cubic Mg₄ScAg₃ (Im-3m, cubic) | DFT-HSE06 (remark: doubtful: it includes the strain energy of another functional's geometry) | excess enthalpy over a mechanical mixture of Pm-3m MgSc and Pm-3m MgAg 110.2 meV/atom
monoclinic BaSr₅SSe₃Te₂ (Cm, monoclinic) | DFT-PBEsol | computed minimum direct energy gap 1.774 eV
tetragonal Hf₃ScTi₄Sb₄ (I4mm, tetragonal) | v2-sregTM | density of states within about 0.4 eV of the Fermi energy 0.652 states/eV per atom
cubic Pt₇Al (Fm-3m, cubic), in the Ir₇Al lattice | OFR2 (remark: doubtful) | density of states within about 0.2 eV of the Fermi energy 0.976 states/eV per atom
monoclinic SnHf₂S₂Se₄ (C2, monoclinic) | Hartree-Fock | computed energy band gap 6.46 eV
hexagonal Mn₃Pb (P6₃/mmc, hexagonal) | DFT-HSE06 (remark: doubtful) | frequency of the lowest Γ-point optical mode (negative values denote imaginary frequencies) 66.20 cm⁻¹
InAl2P3 (I-4m2), +3% uniaxial strain along [001], other dimensions held | PET-OMat-S (machine-learned potential) | elastic strain energy 6.833 meV/atom | uniaxial stress (+ tensile, − compressive) 3.229 GPa
monoclinic Ba₂CN₂Cl₂ (C2/m, monoclinic) | SG4 | ε∞ (isotropic average) 3.217 | directionally averaged long-wavelength refractive index 1.794
monoclinic InAlPSb (Pm, monoclinic) | rev-vdW-DF2 | volume 27.5 Å^3/atom
monoclinic CaGa₂S₂Te₂ (C2, monoclinic) | DFT (LDA) | frequency of the lowest Γ-point optical mode (negative values denote imaginary frequencies) 44.30 cm⁻¹
Li5NBr2 (Immm), at 8 GPa | DFT-r2SCAN | frequency of the lowest Γ-point optical mode (negative values denote imaginary frequencies) 102.1 cm⁻¹ | ε∞ (isotropic average) 3.736 | directionally averaged long-wavelength refractive index 1.933
Cs2NaAuO (P4/mmm) | DFT-PBEsol (remark: without LO-TO splitting) | top zone-centre optical mode 424 cm⁻¹
cubic VMo₃ (Fm-3m, cubic) | DFT-PBEsol | density of states within about 0.2 eV of the Fermi energy 0.527 states/eV per atom | mean Fermi velocity ⟨vF⟩ 6.333 10⁵ m/s | polycrystalline shear modulus in the Voigt-Reuss-Hill approximation 113.4 GPa | Young's modulus E in the Hill approximation 297.5 GPa | elastic stiffness coefficient c11 471.2 GPa | elastic stiffness coefficient c12 159.2 GPa
cubic Ni₃AuIn₄ (Im-3m, cubic) | r2SCAN-L | volume 16.8 Å^3/atom
triclinic AlIn₃N₂PAs (P1, triclinic), -3% strain applied along the [001] axis | DFT-PBEsol | computed minimum direct energy gap 0.261 eV
NbRuBi (F-43m) | DFT-HSE06 | elastic stiffness coefficient c44 52.58 GPa | VRH Poisson's ratio 0.346 | longitudinal sound speed in the polycrystalline material 4.804 km/s | transverse elastic wave velocity in the polycrystal 2.329 km/s | Debye temperature from elastic constants 286.3 K
trigonal Pb₃S₂Se (P-3m1, trigonal) | DFT (LDA) | polycrystalline shear modulus in the Voigt-Reuss-Hill approximation 34.24 GPa | Young's modulus E in the Hill approximation 86.84 GPa | elastic stiffness coefficient c11 106.4 GPa | elastic stiffness coefficient c12 32.16 GPa | elastic stiffness coefficient c13 49.18 GPa | elastic stiffness coefficient c33 88.11 GPa
trigonal NiAg₃In₂ (P-3m1, trigonal) | HISS | computed energy band gap 0.00 eV
chalcopyrite magnesium silicon nitride (I-42d, tetragonal), ε_biax = +3% in the (001) plane | DD-RSH-CAM | computed energy band gap 5.83 eV [measured: unstrained MgSiN2 (wurtzite-type superstructure, orthorhombic, Pna21): band gap 5.6 eV (powder, X-ray absorption and emission spectroscopy)]
tetragonal TaV₂Ga (P4/mmm, tetragonal) | DFT-PBEsol | orientation-averaged ρλ product 14.72 10⁻¹⁶ Ω m² | basal-plane ρλ 16.47 10⁻¹⁶ Ω m² | ρ × λ parallel to the c axis 12.15 10⁻¹⁶ Ω m² | VRH Poisson's ratio 0.297 | longitudinal sound speed in the polycrystalline material 5.459 km/s | transverse elastic wave velocity in the polycrystal 2.936 km/s
tetragonal TiRuAu₂ (P4/mmm, tetragonal) | DFT-r2SCAN | volume 15.7 Å^3/atom
ScZrNi2 (P4/mmm) | r2SCAN+rVV10 | volume 16.0 Å^3/atom
chalcopyrite magnesium germanium diphosphide | DFT-r2SCAN | bulk modulus 72 GPa
Be4Te3Se (Amm2) | SCAN+rVV10 | computed energy band gap 2.04 eV